formula	space group	case	functional	remark	result	experiment
α-quartz SiO2	P3121	+1.5% biaxial strain in the (0001) plane	PBEsol	without LO-TO splitting	top zone-centre optical mode 1145 1/cm	unstrained SiO2 (P3221): highest zone-centre phonon = 1157 cm⁻¹ (1.5 K, infrared reflectivity fit)
SnMoS2Se2	P3m1	+0.8% biaxial strain in the (0001) plane	PBE+D3(BJ)	-	lattice strain Δd/d_0 of the (0001) planes -0.726 %	-